Calculated properties

We ran rev-vdW-DF2 on ordered Hf0.5Zr0.5N (P4/mmm, no. 123) (-1% [100] uniaxial strain) and found that its average volume per atom is 11.8 Å3/atom.
When SnMgO2 (P4/nmm, no. 129) is calculated with SCAN (remark: doubtful), the electron band mass is 0.37 m_e.
When AlBSb2 (R3m, no. 160) (at p = 3 GPa) is calculated with DFT (r2SCAN), the a-axis length is 3.970 angstrom, the lattice constant c is 20.10 angstrom, the ρ_calc is 5.106 g cm⁻³, the mean distance to the closest neighbouring atom is 2.370 angstrom and the average distance from the Al site to its 4 nearest neighbors is 2.565 angstrom.
When Si7Ge3Sn4 (R3m, no. 160) (+2% biaxial strain parallel to (10-10)) is calculated with DFT (PBEsol), the lattice constant c is 72.35 angstrom, the ρ_calc is 4.232 g cm⁻³, the mean distance to the closest neighbouring atom is 2.490 angstrom, the shortest center-to-vertex distance in the Ge coordination polyhedron is 2.424 angstrom, the longest Ge–X distance (X = first-shell neighbor) is 2.583 angstrom and the strain perpendicular to the (10-10) plane is -1.375 %.
When CuPt-ordered GaP0.5As0.5 (R3m, no. 160) is calculated with GW (G0W0 from PBEsol), the calculated band gap is 1.79 eV. Experimentally, GaP0.5As0.5 (alloy, F-43m) has a band gap of 2.0 eV (300 K).
We ran DFT (PBEsol) on 8H-SiC and found that its a-axis length is 3.081 angstrom, its lattice constant c is 20.15 angstrom, its ρ_calc is 3.216 g cm⁻³, its mean distance to the closest neighbouring atom is 1.887 angstrom, its shortest center-to-vertex distance in the Si coordination polyhedron is 1.886 angstrom and its longest Si–X distance (X = first-shell neighbor) is 1.894 angstrom. As measured, it has a = 3.079, c = 20.147 Å (8H, 300 K). As measured, SiC (phase not stated) has a density of 3.21 g/cm³ (pore-free).
When a 2D form of HfSe2 is calculated with DFT (PBEsol), the electron affinity χ is 5.03 eV.
We ran PW91 on Pt2Si (P-62m, no. 189) (+2.4% biaxial strain parallel to (0001)) and found that its average volume per atom is 15.1 Å3/atom. As measured, unstrained Pt2Si (I4/mmm) has a volume of 15.49 Å³/atom (diffraction).
We ran DFT (PBEsol) on In2NAs (R3m, no. 160) (-1% [0001] uniaxial strain) and found that its density of electronic states g(E) within roughly 0.2 eV on either side of the Fermi level is 0.145 states/eV per atom, its ΔE vs. the undeformed cell is 0.826 meV atom⁻¹ and its uniaxial stress (tension positive) is -1.216 GPa.
When Ru2CaSrO6 (Amm2, no. 38) (uniaxial strain ∥ [001]: +1.6%, transverse dimensions constant) is calculated with DFT (PBEsol), the ΔE vs. the undeformed cell is 1.658 meV atom⁻¹ and the uniaxial stress (tension positive) is 3.449 GPa.
When HfTiNi2Si4 (Pm) is calculated with MACE-MPA-0 (machine-learned potential), the average volume per atom is 14.2 Å3/atom.
We ran PBE+SOC on TaTiSi4 (F222, no. 22) and found that its density of electronic states g(E) within roughly 0.2 eV on either side of the Fermi level is 0.249 states/eV per atom.
When Nb3TaAs2P2 (Pmm2, no. 25) (+1.2% [001] uniaxial strain) is calculated with AM05, the average volume per atom is 16.4 Å3/atom.
When In2PtLi (Fm-3m, no. 225) is calculated with DFT (r2SCAN), the average volume per atom is 17.5 Å3/atom.
When ScB7P8 (P-6m2) is calculated with PBE+D3(BJ), the ρ_calc is 2.418 g cm⁻³, the mean distance to the closest neighbouring atom is 1.905 angstrom, the a-axis length is 6.703 angstrom, the lattice constant c is 6.503 angstrom and the average distance from the Sc site to its 3 nearest neighbors is 2.229 angstrom.
When BiScO2Te (I4mm, no. 107) ((110) in-plane biaxial strain of -3%, no out-of-plane cell relaxation) is calculated with DFT (PBEsol), the softest optical mode frequency at q = 0 (negative if unstable) is 72.76 cm^-1.